{"compound": "titanium dioxide", "space_group": "P3221", "system": "biaxial ε∥ = -0.8%, (0001) plane", "method": "PW91", "lowest ω_opt(Γ) (< 0 if imaginary) [cm^-1]": -56.23}
{"compound": "TiSiO4", "space_group": "F-43m", "system": "on the lattice of SnSiO4", "method": "r²SCAN", "incompressibility [GPa]": 86}
{"compound": "ordered Hf0.2Zr0.8O2", "space_group": "I4/m", "method": "GGA-PBE", "effective mass of electrons [mₑ]": 0.86}
{"compound": "SnS2", "space_group": "I-42d", "system": "-4.5% biaxial strain in the (100) plane, other dimensions held", "method": "LDA", "mean nearest-neighbor separation [Å]": 2.380, "minimum distance from S to its nearest neighbors [Å]": 2.380, "longest S bond length in the first coordination shell [Å]": 2.380}
{"compound": "InGaPAs", "space_group": "Cm", "method": "HSE06", "calculated lowest direct bandgap [eV]": 1.230}
{"compound": "CdGeN2", "space_group": "R3m", "method": "MACE-MPA-0 (machine-learned potential)", "incompressibility [GPa]": 116}
{"compound": "WMo3S6Se2", "space_group": "Cm", "system": "pressure: 2 GPa", "method": "PBE0@PBE", "calculated band-gap energy [eV]": 1.82}
{"compound": "Mg3PAs", "space_group": "Cmme", "system": "biaxial ε∥ = -3%, (100) plane", "method": "HSE06@PBE", "calculated band-gap energy [eV]": 1.41}
{"compound": "SnReS3Se", "space_group": "P3m1", "method": "rev-vdW-DF2", "E_form [eV per atom]": -0.26}
{"compound": "α-cesium antimony chloride", "space_group": "P-3m1", "method": "PBE+D4", "E_form [eV per atom]": -1.57}
{"compound": "WRu2", "space_group": "Fd-3m", "method": "RPBE", "DOS within ~0.2 eV of EF [states/eV per atom]": 1.319}
{"compound": "BaPbSn2O6", "space_group": "Pmm2", "method": "MS2", "calculated lowest direct bandgap [eV]": 2.193}
{"compound": "Sr2MnSi2O7", "space_group": "P-421m", "method": "PBE+U", "atomic volume [Å³/atom]": 14.8, "experiment": "volume = 14.21 Å³/atom (293 K, diffraction)"}
{"compound": "GaAl5As6", "space_group": "Pmm2", "method": "GGA-PBEsol", "remark": "doubtful", "effective mass of electrons [mₑ]": 0.33}
{"compound": "Co2Ni2Ag", "space_group": "R-3m", "method": "EAM (force field)", "remark": "without LO-TO splitting", "highest Γ-point phonon frequency [cm^-1]": 295}
{"compound": "Mn2CoNi", "space_group": "Pmmm", "method": "PW91", "remark": "not the ground state; doubtful: it includes the strain energy of another functional's geometry", "E_form [eV per atom]": 0.07}
{"compound": "Mg2ZnO3", "space_group": "P-3m1", "system": "-1% uniaxial strain along [0001]", "method": "GGA-PBEsol", "average transverse strain [%]": 0.218}
{"compound": "WNbS2Se2", "space_group": "P3m1", "system": "biaxial ε∥ = +1.6%, (0001) plane", "method": "GFN1-xTB (tight binding)", "DOS within ~0.2 eV of EF [states/eV per atom]": 0.796, "strain-induced change in total energy [meV/atom]": 4.886, "average in-plane stress (tensile positive) [GPa]": 2.548}
{"compound": "molybdenum diselenide", "system": "nanosheet", "method": "HSE06@PBE", "ionization potential (IP) [eV]": 5.43}
{"compound": "calcite-type vanadium borate", "method": "GGA-PBE", "crystal density [g/cm3]": 4.005, "mean nearest-neighbor separation [Å]": 1.518, "lattice constant a [Å]": 4.637, "cell parameter along the c axis [Å]": 14.66, "mean distance between the vanadium site and the 6 closest atoms [Å]": 2.038, "experiment": "a = 4.573, c = 14.32 Å (diffraction)"}
{"compound": "NaCuMgTe2", "space_group": "P-4m2", "method": "PET-OMat-S (machine-learned potential)", "atomic volume [Å³/atom]": 28.3}
{"compound": "layered hexagonal AlN", "space_group": "P63/mmc", "method": "GGA-PBEsol", "atomic volume [Å³/atom]": 9.8, "experiment": "AlN (P63mc): volume = 10.43 Å³/atom (diffraction)"}
{"compound": "manganese arsenide", "space_group": "P63/mmc", "system": "starting prototype: wurtzite", "method": "r²SCAN", "remark": "not the ground state", "DOS within ~0.2 eV of EF [states/eV per atom]": 0.247, "spin polarization ratio near the Fermi energy [%]": 87.09, "largest atomic spin magnetic moment [μ_B]": 4.026, "experiment": "ordered moment = 3.3 μB (for Mn, 4 K, neutron diffraction)"}
{"compound": "fluorite-type cobalt disilicide", "space_group": "Fm-3m", "system": "-1% strain applied along the [111] axis", "method": "GGA-PBE", "DOS within ~0.2 eV of EF [states/eV per atom]": 0.348, "average Fermi velocity [10⁵ m/s]": 7.368, "strain-induced change in total energy [meV/atom]": 1.052, "stress along the uniaxial loading direction (positive for tension) [GPa]": -2.558}